We ran PBEsol on Au₃Mg₄ (No. 139) and found that its volume is 18.2 A^3/atom. We ran PET-OMat-S (machine-learned potential) on PdPtB (No. 10) ((001) biaxial strain, ε = +2.25%) and found that its volume is 13.3 A^3/atom. When CuScSe2 (P3m1) is calculated with PBEsol, the formation enthalpy is -1.11 eV atom⁻¹. We ran HSE06 on InGa₅N₃As₃ (No. 25) and found that its computed bandgap is 0.00 eV. When ZrRuFePb (F-43m) is calculated with optPBE-vdW, the lowest zone-center optical phonon frequency (negative if imaginary) is 155.6 cm-1. When FePd₃B₄ (No. 25) is calculated with PBEsol, the net magnetization is 0.15 μB/atom. When Pd₄Cu (No. 87) is calculated with MACE-MPA-0 (machine-learned potential), the volume is 14.9 A^3/atom. When MgCr₅Te₈ (No. 216) is calculated with WC, the net magnetization is 1.14 μB/atom. We ran r2SCAN on VCu₃ (No. 194) (remark: not the ground state) and found that its mass density is 8.088 g/cm3, its mean NN distance is 2.569 Å, its a-axis lattice constant is 5.216 Å, its c lattice constant is 4.209 Å and its mean distance between the copper site and the 12 closest atoms is 2.595 Å. When tetragonal scheelite BiVO₄ (No. 88) (uniaxial [001] strain of -1%) is calculated with PET-OMAD-S (machine-learned potential), the volume is 12.5 A^3/atom. As measured, unstrained BiVO4 (Pbcn) has a volume of 13.46 Å³/atom (diffraction). When ordered TiP₀.₅Sb₀.₅ (No. 194) is calculated with PBEsol, the density of states within about 0.2 eV of the Fermi energy is 0.345 states/eV per atom. When MgCdZn₅O₇ (No. 160) is calculated with MACE-MPA-0 (machine-learned potential), the elastic modulus C44 is 29.27 GPa, the polycrystalline Poisson's ratio ν (Hill average) is 0.359, the longitudinal wave velocity of the polycrystalline aggregate is 5.624 km s⁻¹, the isotropic aggregate V_S is 2.639 km s⁻¹ and the θ_D from elastic constants is 376.4 K. When ZrCoGe2 (P4/nmm) is calculated with HSEsol, the computed bandgap is 0.00 eV. We ran r2SCAN+D4 on α-tetrathiafulvalene (C₆H₄S₄) (No. 14) (under biaxial strain of +1.5% in the (001) plane, other dimensions fixed) and found that its computed direct gap E_g,dir is 1.507 eV. When C2H6Hg (P21/c) (on the lattice of C2H6Zn) is calculated with DD-RSH-CAM, the computed bandgap is 6.59 eV. When CuSbF6 (P-31c) is calculated with LDA+U (remark: doubtful: it includes the strain energy of another functional's geometry), the relative energy vs. the P3m1 polymorph is -113.9 meV atom⁻¹.